Computed values

Q: What does revTPSS give for Co1 Hg1 Pb4 [I422, No. 97]?
A: The net magnetic moment is 0.23 μB/atom.

Q: What does DFT-PBE give for Ga1 P1 (-3% (001) biaxial strain)?
A: The lowest optical phonon at the zone centre (negative if imaginary) is 357.5 cm⁻¹, the mean electronic relative permittivity is 10.44 and the long-wavelength refractive index (mean over directions) is 3.231.
In experiments on unstrained Ga1 P1 (zincblende, F-43m), the electronic permittivity is 9.03 and the refractive index is 3.36 (300 K).

Task: estimate the DFT-PBEsol result for ordered Ge0.75Si0.25O2 [P2/m, No. 10] (+1.6% (010) biaxial strain).
Answer: calculated band gap 1.91 eV

Q: What does HSE06+D3(BJ) give for Au1 I4 In1 [C2/m, No. 12] (at a pressure of 3 GPa)?
A: The calculated band gap is 0.63 eV.

Q: What does DFT (LDA) give for cubic BaTiO3 [Pm-3m, No. 221]?
A: The density is 6.274 g/cm³, the mean distance to the nearest neighbour is 2.140 Å, the lattice constant a is 3.952 Å and the shortest distance from Ti to another atom is 1.976 Å.
Measurements on it find a density of 6 g/cm³ (cubic perovskite) and a = 4.009 Å (diffraction).

Task: estimate the DFT-PBE result for Co7 Mg1 O8 [P3m1, No. 156] (remark: not the ground state).
Answer: largest spin moment on one atom 2.554 μB

Task: estimate the hybrid DFT (HSE06) result for Ir1 O2 [Pa-3, No. 205].
Answer: calculated band gap 0.00 eV
Measurements on Ir1 O2 (rutile, P42/mnm) find a band gap of 0 eV (metallic, no gap).

Q: What does hybrid DFT (HSE06) give for C40 CrSi2?
A: The calculated smallest direct gap is 1.545 eV.
When CrSi2 (P6422) is measured, the smallest direct gap is 0.67 eV (optical absorption).

Q: What does DFT-PBEsol give for Al1 As3 Ga1 In1 [Pmm2, No. 25] (+1.5% [001] uniaxial strain)?
A: The hole mass (harmonic mean over directions) is 0.083 m_e.

Task: estimate the DFT-PBE result for La1 Si2 Ti1 [Pmn21, No. 31] (+1% biaxial strain in (001), no Poisson relaxation).
Answer: mean distance to the nearest neighbour 2.651 Å, shortest distance from La to its first shell of neighbours 2.990 Å and longest distance from La to its first shell of neighbours 3.222 Å

Q: What does DFT-PBEsol give for Ba1 S3 Ta1 [P63/mmc, No. 194] (in the unit cell of BaTiS3)?
A: The density of states within about 0.2 eV of the Fermi level is 0.306 states/eV per atom.

Q: What does DFT-PBEsol give for C7 Ta3 Ti2 V2 [R-3m, No. 166]?
A: The density of states within about 0.4 eV of the Fermi level is 0.355 states/eV per atom.